[HSE06] hexagonal Al₃Be₆MgCa₂P₉ [P6₃, hexagonal]: theoretical band gap = 1.5 eV
[a learned potential, on a structure that the potential relaxed and DFT didn't] orthorhombic HgLiNaGe [Pnma, orthorhombic]: volume by a learned potential, on a structure that it relaxed and DFT didn't = 20.48 Å³ per atom, formation energy by a learned potential, on a structure that it relaxed and DFT didn't = -0.250 eV per atom, energy above rivals by a learned potential, on a structure that it relaxed and DFT didn't = 38 meV per atom
[r2SCAN+rVV10] InTe [Fm-3m], no spin: energy of formation = -0.4 eV/atom; vs observed: InTe (I4/mcm): formation enthalpy -71.2 kJ/mol (298.15 K, direct synthesis in a calorimetric bomb)
[r2SCAN] triclinic W₂SrO₇ [P1, triclinic]: volume = 15 Å³/atom
[r2SCAN+U] monoclinic NbNi₂O₅ [Cc, monoclinic]: theoretical band gap = 0.3 eV
[r2SCAN] Sr9LaNi5O20 [Imm2]: energy of formation = -2.3 eV/atom
[r2SCAN+rVV10] rhombohedral SnTlO₃ [R-3, rhombohedral]: net moment = 0.0 μB/atom
[r2SCAN+rVV10] monoclinic SnOS [C2/c, monoclinic]: energy of formation = -1.1 eV/atom
[r2SCAN] Cu2ScGaS4 [I-4]: net moment = 0.0 μB/atom
[HSE06] VO2 [Pmma]: theoretical least direct gap = 2.13 eV, density = 4.72 g/cm³; vs observed: VO2 (monoclinic, P21/c): density 4.65 g/cm³ (X-ray density)
[revTPSS] MoMn2B4 [Immm]: volume = 8 Å³/atom
[r2SCAN] tetragonal GaMn₂Mg [I4/mmm, tetragonal]: volume = 16 Å³/atom
[r2SCAN] cubic NbK₄B₃N₆ [Im-3m, cubic], (321) surface (remark: perhaps lowered by a distortion): surface energy = 0.2 J/m2
[r2SCAN] Dy2Mn3Co7 [P-3m1] (remark: 4f moments left out): net moment = 1.8 μB/atom
[r2SCAN] Ho4Ga2AlSi2 [P63/mmc]: energy of formation = -0.6 eV/atom
[r2SCAN] tetragonal WNbInN₄ [P4/nmm, tetragonal]: volume = 14 Å³/atom
[HSE06] orthorhombic Ge₂TcO₆ [Pnnm, orthorhombic]: largest atomic moment = 1.66 μB, magnetisation = 0.00 T
[r2SCAN+rVV10] orthorhombic VRhS₃ [Pnma, orthorhombic]: volume = 16 Å³/atom
[r2SCAN] monoclinic Al₂GaBN₄ [Pc, monoclinic]: volume = 10 Å³/atom
[r2SCAN] hexagonal PtCaH₆ [P6₃mc, hexagonal]: bulk modulus = 34 GPa
[r2SCAN] cubic Sn₃Ca [Pm-3m, cubic]: bulk modulus = 50 GPa
[r2SCAN+U] orthorhombic MoCu₂O₅ [Cmce, orthorhombic]: density = 4.66 g/cm³, energy above competing phases = 41 meV/atom
[the RPA on the volume (on r2SCAN's orbitals)] monoclinic Al₃Fe₆Mn [P2₁/m, monoclinic]: volume by the RPA = 12.74 Å³ per atom
[r2SCAN] tetragonal Au₂Mo₄Ca [P4mm, tetragonal]: net moment = 0.0 μB/atom